In experiments on HfB2 (P6/mmm), the shear modulus is 228 GPa and the Young's modulus is 500 GPa (AlB2 type). We ran DFT-r2SCAN on hexagonal hafnium diboride and found that its shear modulus of elasticity is 252 GPa and its elastic modulus (E) is 570 GPa.
When Ti4CO4 [C2/m, monoclinic] is calculated with DFT-r2SCAN, the compression modulus is 170 GPa.
When CuSiO3 [Pmma] (double counting: following, bands: r2scan, kelvin: 600) is calculated with r2SCAN+DMFT at 600 K, paramagnetic, the largest long-lived local moment of the paramagnet along a single axis from dynamical mean-field theory is 0.87 Bohr magnetons and the largest DMFT instantaneous on-site magnetic moment (z component) is 0.94 Bohr magnetons.
We ran r2SCAN+rVV10 on GeSbSe4 [Cm, monoclinic] and found that its V/N is 28 Å³ per atom.
We ran r2SCAN+rVV10 on Ir3Pt2P2 [C2/c, monoclinic] and found that its V/N is 14 Å³ per atom.
We ran PBEsol+DMFT at 600 K with a fixed double counting, paramagnetic on MoMn5C3 [Cm] (double counting: fixed, bands: pbesol, kelvin: 600) and found that its DMFT spectral gap in the paramagnetic state is 0.0 eV, its DMFT mass enhancement is 2.45, its DMFT Sommerfeld coefficient per mole of formula units is 82.7 mJ/(mol K²), its largest long-lived local moment of the paramagnet along a single axis from dynamical mean-field theory is 1.26 Bohr magnetons and its largest DMFT instantaneous on-site magnetic moment (z component) is 2.30 Bohr magnetons.
We ran r2SCAN+rVV10 on Ga2TiS5 [P21/m, monoclinic] and found that its heat of formation is -1.1 eV per atom.
When Cr2MnGe [P4/mmm] is calculated with DFT-r2SCAN, the maximum local magnetic moment is 3.83 Bohr magnetons, the magnetic polarization J is 0.71 T and the magnitude of the spin polarization at the Fermi level is 7 %.
When LiCuO2 [I41/a] is calculated with r2SCAN+U, the V/N is 9 Å³ per atom.
Experiment gives TaC (Fm-3m) a volume of 11.04 Å³/atom (diffraction). When rock-salt tantalum(IV) carbide [Fm-3m, cubic] is calculated with DFT-r2SCAN, the V/N is 11 Å³ per atom.
When the (110) PaMn2GaGe surface [I4mm, tetragonal] is calculated with DFT-r2SCAN, the surface energy σ is 1.8 J m⁻².
When the (110) MgAl2Se4 surface [I-4, tetragonal] is calculated with r2SCAN+rVV10, the surface energy σ is 0.7 J m⁻².
We ran DFT-r2SCAN on YGa2 [P6/mmm, hexagonal] and found that its shear modulus of elasticity is 63 GPa and its elastic modulus (E) is 151 GPa.
When V4MnNiIrSn [P4/nmm, tetragonal] is calculated with DFT-r2SCAN, the V/N is 14 Å³ per atom.
We ran r2SCAN+rVV10 on TiVO4(NO3) [P21/m, monoclinic] and found that its heat of formation is -1.9 eV per atom.
When TaPtTe3 [P21/c, monoclinic] is calculated with r2SCAN+rVV10, the magnetization M is 0.0 Bohr magnetons per atom.
When the (10-13) surface of Sr2AgHgSnBi [P3m1] is calculated with r2SCAN+rVV10, the surface energy σ is 0.8 J m⁻².
Measurements on Ag2Se (P212121) find a band gap of 0.08 eV (293 K) and a density of 8 g/cm³. We ran DFT-HSE06 on disilver selenide [C2/m, monoclinic] (spin-restricted) and found that its computed smallest direct band-gap energy E_g,dir is 2.21 eV and its ρ is 6.22 g/cm³.
We ran G0W0 with spin-orbit coupling on Tl2CdSnTe4 [I-42m, tetragonal] and found that its computed bandgap is 0.9 eV.
When MnFe4In5O15 [Cmcm, orthorhombic] is calculated with r2SCAN+U+rVV10, the shear modulus of elasticity is 74 GPa and the elastic modulus (E) is 197 GPa.
When TiTa3C [P21/m] is calculated with DFT-r2SCAN, the V/N is 15 Å³ per atom.
We ran DFT-r2SCAN on SrMn2Co2GaAl2As [P4mm] and found that its compression modulus is 72 GPa.
We ran DFT-r2SCAN on V4CrRh [P42/mmc] and found that its heat of formation is -0.2 eV per atom.
When Na3Os5Pb2 [P-3, trigonal] is calculated with DFT-r2SCAN, the V/N is 24 Å³ per atom.